Calculated properties

| crystal | symmetry | functional | remark | result | experimental value |
|---|---|---|---|---|---|
| hexagonal BaH3BO4 | P63, no. 173 | r2SCAN+rVV10 | - | shear modulus 22 GPa; Young's modulus 59 GPa | - |
| Sr2MnOsO6 | C2/c | r²SCAN | - | formation energy -2.32 eV/atom | - |
| Ni5ZnGaGe | Pmm2 | r²SCAN | - | density 9.12 g/cm³; energy above competing phases 47 meV/atom; cohesive energy 4.18 eV/atom; states at Fermi level 0.56 per eV per atom | - |
| tetragonal intermetallic Mn2FeCo2 | I4/mmm, no. 139 | r²SCAN | - | density 7.81 g/cm³; cohesive energy 4.32 eV/atom; states at Fermi level 0.18 per eV per atom | - |
| ScTiGa | P63/mmc | GGA-PBE | - | volume 18.5 Å³/atom | - |
| tetragonal vanadium iridium silicide V5IrSi2 | P-4m2, no. 115 | r²SCAN | - | density 8.17 g/cm³; energy above competing phases -21 meV/atom; cohesive energy 5.63 eV/atom; states at Fermi level 0.64 per eV per atom | - |
| orthorhombic calcium tin nitride CaSnN2 | Pna21, no. 33 | r²SCAN | - | formation energy -0.58 eV/atom | - |
| orthorhombic cesium nickel arsenide Cs2NiAs2 | Pmma, no. 51 | r²SCAN | - | density 4.38 g/cm³; energy above competing phases 42 meV/atom; cohesive energy 2.85 eV/atom | - |
| rhombohedral rubidium sodium cobalt hydride Rb3NaCoH6 | R-3m, no. 166 | r²SCAN | - | density 2.47 g/cm³; cohesive energy 2.20 eV/atom; states at Fermi level 0.25 per eV per atom | - |
| monoclinic barium iron copper arsenide BaFeCuAs2 | P21/c, no. 14 | r²SCAN | - | magnetic moment 0.00 μB/atom | - |
| cubic barium aluminum molybdenum oxide Ba2AlMoO6 | Fm-3m, no. 225 | r²SCAN | - | largest atomic moment 0.58 μB; magnetisation 0.09 T; size of the spin polarisation at Fermi level 100 %; lead of parallel spins over the best other order 29 meV per magnetic atom | - |
| orthorhombic cesium gadolinium zinc selenide CsGdZnSe3 | Cmcm, no. 63 | r2SCAN+rVV10 | - | density 5.46 g/cm³; energy above competing phases -24 meV/atom; cohesive energy 4.12 eV/atom | density = 5.439 g/cm³ (orthorhombic, 153 K, X-ray density) |
| tetragonal zirconium germanide Zr3Ge2 | P4/mbm, no. 127 | GGA-PBE | - | volume 19.6 Å³/atom | - |
| trigonal Ti6Sb2N | P-3m1, no. 164 | r²SCAN | - | density 6.29 g/cm³; cohesive energy 5.03 eV/atom; states at Fermi level 0.945 per eV per atom | - |
| hexagonal TmBS3 | P63/m, no. 176 | HSE | 4f levels left out | computed band gap 3.05 eV | - |
| LuFeO3 | R3c | r2SCAN+U | - | largest atomic moment 3.91 μB; magnetisation 0.00 T; lead of parallel spins over the best other order -181 meV per magnetic atom | LuFeO3 (P63cm): ordered moment = 2.84 μB (for Fe, at 6 K, by neutron diffraction, on a bulk sol-gel sample); LuFeO3 (orthoferrite, Pnma): saturation magnetisation = 0.0119 T (weak net moment of canted antiferromagnet) |
| rhombohedral lithium chromium vanadium telluride LiCrVTe3 | R3c, no. 161 | r2SCAN+rVV10 | - | density 6.04 g/cm³; cohesive energy 3.65 eV/atom; states at Fermi level 0.147 per eV per atom | - |
| BaSnS3 | Pnma | r²SCAN | - | volume 24.9 Å³/atom | - |
| hexagonal RbCd(CO3)F | P-6c2, no. 188 | r²SCAN | - | density 4.30 g/cm³; energy above competing phases -27 meV/atom; cohesive energy 4.62 eV/atom | - |
| trigonal cesium gold chloride Cs3Au2Cl | P-3m1, no. 164 | r²SCAN | - | magnetic moment 0.00 μB/atom | - |
| Na2CaV2O6 | I4/mmm | r2SCAN+U | - | magnetic moment 0.00 μB/atom | - |
| Na2HgHfF8 | I-4 | HSE | - | computed band gap 5.62 eV | - |
| monoclinic lithium bismuth oxide LiBiO2 | C2/c, no. 15 | r²SCAN | - | density 6.93 g/cm³; energy above competing phases 5 meV/atom; cohesive energy 3.98 eV/atom | - |
| rhombohedral thallium tantalum fluoride TlTaF6 | R-3, no. 148 | r²SCAN | - | formation energy -3.18 eV/atom | - |